DFT results

According to r2SCAN+D3(BJ)-ATM, TiAl7 [Fm-3m, cubic] has an average DOS within approximately ±0.2 eV of the Fermi level of 0.598 states/eV per atom.
When unstrained Fe3Ge (Pm-3m) is measured, the ordered moment is 2.2 μB (for Fe, magnetization and Mossbauer spectroscopy). At the GGA-PBEsol level, L12 Fe3Ge (+1% (001) biaxial strain) shows an average DOS within approximately ±0.2 eV of the Fermi level of 0.775 states/eV per atom, a ⟨vF⟩ of 2.372 10⁵ m/s, a near-EF spin polarization of -65.50 %, a maximum site-projected spin moment of 2.176 μ_B, an energy difference ΔE with respect to the unstrained lattice of 0.984 meV atom⁻¹ and an average in-plane stress (tensile positive) of 1.379 GPa.
At the HSE level, ScNiLiAl [F-43m] shows an average DOS within approximately ±0.2 eV of the Fermi level of 0.636 states/eV per atom, a ⟨vF⟩ of 3.836 10⁵ m/s, a Hill-averaged shear modulus GH of 50.88 GPa, a Hill-averaged Young's modulus of 129.1 GPa, a single-crystal elastic constant C11 of 150.7 GPa and a single-crystal elastic constant C12 of 63.78 GPa.
At the GGA-PBEsol level, LiAu2 [Fd-3m, cubic] (same cell size and shape as LiPt2) shows an average DOS within approximately ±0.2 eV of the Fermi level of 0.238 states/eV per atom.
According to LAK, Zr3Cu [Pm-3m, cubic] has an average DOS within approximately ±0.2 eV of the Fermi level of 1.266 states/eV per atom and a ⟨vF⟩ of 2.557 10⁵ m/s.
According to rVV10, 1T-PdSe2 has an average DOS within approximately ±0.2 eV of the Fermi level of 0.435 states/eV per atom and a ⟨vF⟩ of 5.207 10⁵ m/s.
According to HSE, Cu3SbS4 [P-43m] has an average DOS within approximately ±0.2 eV of the Fermi level of 0.095 states/eV per atom.
At the HSE06+D3(BJ) level, HfSnPtTe6 [P3m1] (at 1.5 GPa) shows an average DOS within approximately ±0.2 eV of the Fermi level of 0.212 states/eV per atom.
According to GGA-PBEsol, Ti2ZrMoC4 [C2/m] has an average DOS within approximately ±0.2 eV of the Fermi level of 0.337 states/eV per atom, a Hill-averaged shear modulus GH of 194.5 GPa, a Hill-averaged Young's modulus of 473.6 GPa, a Poisson's ratio (Hill) of 0.218, a longitudinal wave velocity of the polycrystalline aggregate of 9.115 km/s and a transverse wave speed cT in a polycrystalline solid of 5.475 km/s.
According to WC, YRu2Cd3 [P6/mmm, hexagonal] has an average DOS within approximately ±0.2 eV of the Fermi level of 1.044 states/eV per atom.
At the rev-vdW-DF2 level, ZrSeTe [C2/m, monoclinic] (-1.6% uniaxial strain parallel to [010]) shows an average DOS within approximately ±0.2 eV of the Fermi level of 0.203 states/eV per atom, an energy difference ΔE with respect to the unstrained lattice of 1.734 meV atom⁻¹ and a uniaxial normal stress (compression negative) of -1.167 GPa.
According to HSE, MnFe2MgN [P4/mmm, tetragonal] (+2% (001) biaxial strain) has an average DOS within approximately ±0.2 eV of the Fermi level of 0.265 states/eV per atom, a near-EF spin polarization of -65.02 % and a maximum site-projected spin moment of 3.084 μ_B.
At the r²SCAN level, In3Ag2Co2Sb3 [P3m1, trigonal] (external pressure of 8 GPa) shows an average DOS within approximately ±0.2 eV of the Fermi level of 0.442 states/eV per atom.
According to mBEEF, Nb7Ru [Im-3m, cubic] (+1.5% uniaxial strain parallel to [001]) has an average DOS within approximately ±0.2 eV of the Fermi level of 1.065 states/eV per atom.
At the GGA-PBEsol level, Co4PtAl3 [P4mm, tetragonal] shows an average DOS within approximately ±0.2 eV of the Fermi level of 0.609 states/eV per atom, a near-EF spin polarization of -32.33 % and a maximum site-projected spin moment of 1.756 μ_B.
At the GGA-PBEsol level, CoNi2Si3 [P4/mmm] shows an average DOS within approximately ±0.2 eV of the Fermi level of 0.441 states/eV per atom.
According to GGA-PBEsol, AgAu2InBi2 [P-4m2, tetragonal] (same cell size and shape as AgAu2InSb2) has an average DOS within approximately ±0.2 eV of the Fermi level of 0.365 states/eV per atom, a single-crystal elastic constant C11 of 111.9 GPa, a single-crystal elastic constant C12 of 116.4 GPa, a single-crystal elastic constant C13 of 98.06 GPa, a single-crystal elastic constant C33 of 125.2 GPa and a single-crystal elastic constant C44 of 8.11 GPa.
According to HISS, TaCo2 [Fd-3m] (+1.5% biaxial strain in the (001) plane) has an average DOS within approximately ±0.2 eV of the Fermi level of 0.610 states/eV per atom, a near-EF spin polarization of 25.50 % and a maximum site-projected spin moment of 2.004 μ_B.
According to LDA (VWN), Sc4RuPd2Zn [R-3m, rhombohedral] (remark: doubtful: the k-mesh, or the interpolation on it, may be too coarse) has an average DOS within approximately ±0.2 eV of the Fermi level of 0.584 states/eV per atom.
At the rSCAN level, NbS2 [P-6m2, hexagonal] shows an average DOS within approximately ±0.2 eV of the Fermi level of 0.874 states/eV per atom and a ⟨vF⟩ of 2.354 10⁵ m/s.
According to SCAN+rVV10, PtMoSe4 [C2/m, monoclinic] has an average DOS within approximately ±0.2 eV of the Fermi level of 0.543 states/eV per atom.
According to vdW-DF2, YCr4C4 [I4/m, tetragonal] has an average DOS within approximately ±0.2 eV of the Fermi level of 0.853 states/eV per atom, a near-EF spin polarization of 3.46 % and a maximum site-projected spin moment of 0.101 μ_B.
At the HSE level, Hf2Pd3Au4 [C2/m, monoclinic] (+1.6% uniaxial strain parallel to [010]) shows an average DOS within approximately ±0.2 eV of the Fermi level of 0.255 states/eV per atom, an energy difference ΔE with respect to the unstrained lattice of 1.505 meV atom⁻¹ and a uniaxial normal stress (compression negative) of 1.629 GPa.
At the rMS-RPBEl level, CoNiGe2Si2 [R3m, rhombohedral] (+1% (0001) biaxial strain) shows an average DOS within approximately ±0.2 eV of the Fermi level of 0.208 states/eV per atom.